DFT results

Formula; Symmetry; System; Functional; Remark; Incompressibility [GPa]; measured
MgGeN2; P3m1; (0001) in-plane biaxial strain of +1.5%; PBEsol; -; 125; -
SiOs; Pm-3m; -; rev-vdW-DF2; -; 288; -
delafossite InCuO2; R-3m; -; PET-OMAD-S (machine-learned potential); -; 132; -
ordered Cd0.5Hg0.5S; R3m; -; PBEsol; -; 61; -
pyrite-type MgTe2; Pa-3; -; PBEsol; -; 42; -
ordered In0.75Ga0.25Sb; P-43m; -; PBEsol; -; 45; -
KF; Fm-3m; -; PBE; -; 30; bulk modulus = 30.5 GPa (NaCl structure, 298 K, adiabatic)
ordered BaTe0.5S0.5; P4/mmm; -; PBEsol; -; 37; -
ZrV3; Fm-3m; -; PBEsol; -; 156; -
KYO2; R-3m; -; PBEsol; -; 88; -
TaW2; I4/mmm; -; PET-OMAD-S (machine-learned potential); -; 251; -
delafossite LaCuO2; -; -; LDA; -; 119; bulk modulus = 154 GPa (delafossite, powder, 298 K, 3rd-order Birch-Murnaghan fit, high-pressure XRD)
rock salt KCl; Fm-3m; -; PBE; -; 16; bulk modulus = 17.4 GPa (rocksalt, 293 K)
CsInSe2; I4/mcm; -; PBEsol; -; 21; -
AgCuAl2; R3m; -; EAM (force field); doubtful: it relaxed to a cell whose proportions differ from the given one's by over 8%; 110; -
zinc blende LiI; F-43m; -; PET-OMAD-S (machine-learned potential); -; 15; LiI (rock salt, Fm-3m): bulk modulus = 19.16 GPa (single crystal, 295 K, adiabatic, ultrasonic pulse)
CsCl-type MgTl; -; -; PET-OMAD-S (machine-learned potential); -; 38; -
rock-salt CaSe; Fm-3m; at 6 GPa; PBEsol; -; 76; CaSe (Fm-3m) at ambient pressure: bulk modulus = 51 GPa
ordered Ta0.75Nb0.25C; I4/mmm; -; r²SCAN; -; 333; -
zinc blende GaSb; F-43m; -; PBEsol; -; 50; bulk modulus = 57 GPa (zincblende)
MgZn2S2Se; I-4m2; -; PET-OMat-S (machine-learned potential); -; 59; -
stishovite (SiO2); P42/mnm; -; PBEsol; -; 294; bulk modulus = 300 GPa (polycrystal, ultrasonic velocities and Archimedes density)
MgGeO3; R-3c; -; PBEsol; -; 106; MgGeO3 (ilmenite structure, R-3): bulk modulus = 187 GPa (isothermal, pressure derivative assumed 4, static compression)
B2 YIn; -; -; PBEsol; -; 64; -
C40 CrSi2; P6222; -; PET-OMAD-S (machine-learned potential); -; 202; bulk modulus = 172 GPa (single crystal)
HgS; Cmc21; -; PBEsol; -; 60; HgS (P3221): bulk modulus = 19.4 GPa (powder, high-pressure X-ray diffraction to 20 GPa)
tetragonal rutile SnO2; -; -; PBEsol; -; 190; bulk modulus = 212.3 GPa (rutile)
TiSiO4; I-4m2; -; rigid-ion Morse (force field); -; 224; -
ZnSiN2; R-3m; -; PET-OMAD-S (machine-learned potential); -; 259; -
AlB2-type ZrB2; -; -; PBEsol; -; 251; bulk modulus = 240.1 GPa (single crystal, 300 K, rectangular parallelepiped resonance)
ReAl2; P63/mmc; -; PET-OMat-S (machine-learned potential); -; 128; -
TiMoC; P3m1; -; r²SCAN; doubtful: the cell is unstable against strain in DFT; 231; -